We ran LDA on HgTaS2 [P-6m2] and found that its volume is 19.7 Å³ per atom.

We ran r2SCAN on ordered Ba0.5Ca0.5CuSi [P-3m1] and found that its least plasma energy over polarisations is 2.32 eV, its share of sunlight that a flat surface absorbs is 42 %, its plasmonic quality −ε1/ε2 at 555 nm is 0.49, its reflectance at 555 nm is 55 %, its transmittance of daylight through a film 10 nm thick is 45 % and its contrast of the reflectance between polarisations at 555 nm is 26 points.

When delafossite CuInO2 [R-3m] is calculated with r2SCAN, the density is 6.39 g/cm³, the energy above competing phases is 17 meV/atom and the cohesive energy is 4.32 eV/atom.

We ran r2SCAN on RbZr3C2O2 [R-3m] and found that its resistivity at 300 K is 21.9 μΩ cm.

We ran r2SCAN on CsAsO2 (cesium metaarsenite) [Pbcm] and found that its density is 4.38 g/cm³, its energy above competing phases is -6 meV/atom and its cohesive energy is 3.93 eV/atom.

Experimentally, LuAu (Pm-3m) has a volume of 21.35 Å³/atom (diffraction). When B2 LuAu [Pm-3m] (compare: structure) is calculated with LDA, the volume in LDA is 20.34 Å³ per atom and the formation energy in LDA is -0.885 eV per atom.

When AgCuGa2Se4 [I-4] is calculated with r2SCAN, the formation energy is -0.55 eV per atom.

When SiHBr [Pnma] is calculated with HSE06, the computed least direct gap is 3.19 eV.

When Sc2SeS2 [Immm] is calculated with r2SCAN, the net magnetic moment is 0.00 μB per atom.

When ordered Hf0.5Zr0.5N [R-3m] is calculated with PBEsol, the logarithmic mean energy of the phonons that couple is 29.3 meV, the London penetration depth without defects is 31 nm, the coherence length without defects is 111 nm, the spread of the superconducting gap over the Fermi surface is 42 % and the product of λ and the phonons' mean square energy is 1092 meV².

We ran HSE06 on SrPbS2 [I41/amd] and found that its computed least direct gap is 2.26 eV and its computed band gap with spin-orbit coupling is 1.57 eV.

When Na3SrPd [Cmcm] is calculated with r2SCAN+rVV10, the volume is 33.4 Å³ per atom.

We ran a learned potential, harmonic, on a structure that the potential relaxed and DFT didn't on LiBF4 (lithium tetrafluoroborate) [P21] and found that its lowest optical phonon at Γ (negative if imaginary) by a learned potential is 57 cm⁻¹, its highest phonon at Γ without the LO shift by a learned potential is 1184 cm⁻¹, its lowest phonon among the waves that double the cell (negative if imaginary) by a learned potential is 35 cm⁻¹, its most imaginary phonon (negative, or 0 if there is none) by a learned potential is 0 cm⁻¹, its top of the phonon spectrum by a learned potential is 1216 cm⁻¹ and its mean phonon frequency by a learned potential is 456 cm⁻¹.

When zinc-blende GaP [F-43m] (gap: HSE06, wavelength: 589, thickness: 500) is calculated with r2SCAN with independent particles and HSE06's gap, where absorption reaches 1 per μm (remark: by direct transitions alone, 0.58 eV above the indirect gap), the photon energy at which absorption reaches 1 per μm is 2.84 eV.

When Be2Al2S5 [P1] is calculated with r2SCAN (remark: without LO-TO splitting), the highest zone-center phonon frequency is 591 cm⁻¹.

We ran r2SCAN on SrTiN2 [I-42d] and found that its density is 4.36 g/cm³ and its cohesive energy is 5.51 eV/atom.

Experimentally, K3Nb3O6(BO3)2 (P31m) has a volume of 13.16 Å³/atom (diffraction). When K3Nb3O6(BO3)2 [P31m] is calculated with r2SCAN+rVV10, the volume is 13.1 Å³ per atom.

When TlSbSe2 [R-3m] is calculated with r2SCAN+rVV10, the density is 7.13 g/cm³, the cohesive energy is 3.02 eV/atom and the states at Fermi level is 0.002 per eV per atom.

We ran r2SCAN on Li6BaAl [R-3m] and found that its computed band gap is 0.00 eV.

When NaHg [Cmmm] (wavelength: 800, thickness: 10) is calculated with PBEsol, the least plasma energy over polarisations is 5.45 eV, the ratio of the second-greatest to the greatest of the three principal plasma energies is 0.89, the width of the clear window above the lowest plasmon is 0.03 eV, the reflectance at 800 nm is 90 %, the plasmonic quality −ε1/ε2 at 800 nm is 4.07 and the lightness L* is 79.

We ran r2SCAN on Na2Pb2O3 [R32] and found that its formation energy is -1.32 eV per atom.

When Ba2SrIn2O6 [I4/mmm] is calculated with r2SCAN+rVV10, the largest Brillouin figure n⁷p²/ρv is 103 10⁻⁹ m² s/kg, the change of the mean refractive index with pressure is -0.73 10⁻³ per GPa, the largest stress-optic coefficient is 2.38 per TPa and the largest acousto-optic figure of merit for longitudinal sound is 1.99 10⁻¹⁵ s³/kg.

We ran r2SCAN on ordered Ba0.5Sr0.5Ga2 [P6/mmm] and found that its least plasma energy over polarisations is 1.75 eV, its share of sunlight that a flat surface absorbs is 53 %, its plasmonic quality −ε1/ε2 at 633 nm is 0.33, its reflectance at 633 nm is 51 %, its transmittance of daylight through a film 10 nm thick is 53 % and its contrast of the reflectance between polarisations at 633 nm is 29 points.

We ran r2SCAN on OsCu2Be3 [P-3m1] and found that its volume is 10.1 Å³ per atom.